First-principles data

Co$_{4}$B$_{3}$ (space group No. 15), -0.5% uniaxial strain along [100] | GGA-PBEsol | net moment 0.13 μB/atom
Nb3Mn8Al (space group P3m1) | GGA-PBEsol | net moment 0.08 μB/atom
Sr$_{2}$Ni$_{7}$F$_{18}$ (space group No. 2) | r2SCAN meta-GGA | net moment 0.07 μB/atom
La$_{2}$RuAlO$_{6}$ (space group No. 87) | HSE03 | net moment 0.10 μB/atom
Ti$_{3}$Ag$_{5}$ (space group No. 123), on the lattice of Ti3Pd5 | GGA-PBE | net moment 0.19 μB/atom
LiNi$_{2}$Si$_{3}$ (space group No. 141) | GGA-PBE | net moment 0.00 μB/atom
MnS2 (space group Fd-3m), +0.75% uniaxial strain along [111] | GGA-PBEsol | net moment 0.94 μB/atom
RbCuMnN$_{2}$ (space group No. 115) | GGA-PBEsol | net moment 0.59 μB/atom
MnCoB$_{2}$ (space group No. 31) | DFT-LDA | net moment 0.46 μB/atom; vs experimental value: Co0.5Mn0.5B (alloy, Pnma): saturation moment per atom = 0.4245 μB (VSM)
EuMoC$_{4}$ (space group No. 55) | PBE+U | net moment 1.17 μB/atom
TiVO$_{4}$ (space group No. 113), -3% uniaxial strain along [001] | WC | net moment 0.16 μB/atom
Ni$_{3}$Cu$_{4}$ (space group No. 12), +1.5% uniaxial strain along [010], other dimensions held | GGA-PBEsol | net moment 0.03 μB/atom
Fe$_{3}$GaO$_{6}$ (space group No. 146) | GGA-PBEsol | net moment 0.50 μB/atom
K$_{3}$V$_{3}$C$_{2}$O$_{12}$ (space group No. 157) | r2SCAN meta-GGA | net moment 0.10 μB/atom
C15 ZrMn$_{2}$ (space group No. 227) | GGA-PBE | net moment 0.45 μB/atom
Mn$_{2}$CuZn (space group No. 123) | GGA-PBE (remark: not the ground state) | net moment 1.68 μB/atom
L10 CoPt (space group P4/mmm), spins alternating (001) planes | GGA-PBE | net moment 0.00 μB/atom; vs experimental value: CoPt (P4/mmm): net moment = 1.2 μB/atom
NiAgCu (space group No. 156) | RPBE | net moment 0.07 μB/atom
Ca$_{4}$Fe$_{7}$Ni$_{2}$O$_{17}$ (space group No. 1) | r2SCAN meta-GGA | net moment 0.27 μB/atom
Ba$_{2}$Mn$_{3}$As$_{2}$O$_{2}$ (space group No. 139) | GGA-PBEsol (remark: not the ground state) | net moment 0.77 μB/atom
Co$_{2}$Pd (space group No. 187) | PW91 | net moment 1.26 μB/atom
FeInO$_{3}$ (space group No. 155) | GGA-PBE (remark: not the ground state) | net moment 1.00 μB/atom
BaSrCrBiSe6 (space group F-43m) | GGA-PBE | net moment 0.25 μB/atom
RuCoPtRh (space group No. 99) | r²SCAN+rVV10 (remark: doubtful) | net moment 0.51 μB/atom